According to DFT (PBEsol), wurtzite BeO in P63mc has a bulk modulus B_0 of 220 GPa. Measurements on it find a bulk modulus of 224 GPa (wurtzite).
According to PET-OMAD-S (machine-learned potential), ZnAl2Se4 in I-4 has a bulk modulus B_0 of 41 GPa. As measured, it has a bulk modulus of 43.7 GPa (defect chalcopyrite, second-order Birch-Murnaghan fit, high-pressure X-ray diffraction).
According to PET-OMAD-S (machine-learned potential), SrAs2O6 in P-31m, #162 has a bulk modulus B_0 of 114 GPa.
According to DFT (PBEsol), TiTaGe2 in R-3m has a bulk modulus B_0 of 140 GPa.
According to DFT (PBEsol), 2H-Si has a bulk modulus B_0 of 94 GPa. Measurements on Si (cubic diamond, Fd-3m) find a bulk modulus of 98 GPa (298 K).
At the DFT (PBEsol) level, rock-salt ScP shows a bulk modulus B_0 of 105 GPa.
At the DFT (PBEsol) level, hexagonal close-packed Y (at 4 GPa) shows a bulk modulus B_0 of 53 GPa. When Y (P63/mmc) at ambient pressure is measured, the bulk modulus is 41 GPa (293 K, adiabatic).
At the DFT (PBEsol) level, AlBAs2 in P-4m2, #115 (under uniaxial strain of +0.5% in the [100] direction) shows a bulk modulus B_0 of 95 GPa.
According to DFT (r2SCAN), ordered Mo0.5W0.5Si2 in Cmmm, #65 has a bulk modulus B_0 of 227 GPa.
At the DFT (PBE) level, Cu in Fm-3m shows a bulk modulus B_0 of 138 GPa. When it is measured, the bulk modulus is 133 GPa (298 K).
At the DFT (PBEsol) level, rock-salt CaO in Fm-3m shows a bulk modulus B_0 of 116 GPa. As measured, it has a bulk modulus of 112 GPa (piston displacement).
According to PET-OMAD-S (machine-learned potential), NbSiC2 in P-4m2 has a bulk modulus B_0 of 200 GPa.
According to DFT (PBEsol), KF in Fm-3m (at 5 GPa) has a bulk modulus B_0 of 58 GPa. As measured, KF (Fm-3m) at ambient pressure has a bulk modulus of 30.5 GPa.
According to DFT (PBEsol), ordered Sc0.5Ga0.5N in R-3m, #166 (biaxially strained by +1% in the (0001) plane) has a bulk modulus B_0 of 205 GPa.
According to DFT (PBEsol), B1 CaSe has a bulk modulus B_0 of 52 GPa. As measured, it has a bulk modulus of 51 GPa (equation of state).
According to PET-OMAD-S (machine-learned potential), YPtSb in F-43m has a bulk modulus B_0 of 105 GPa.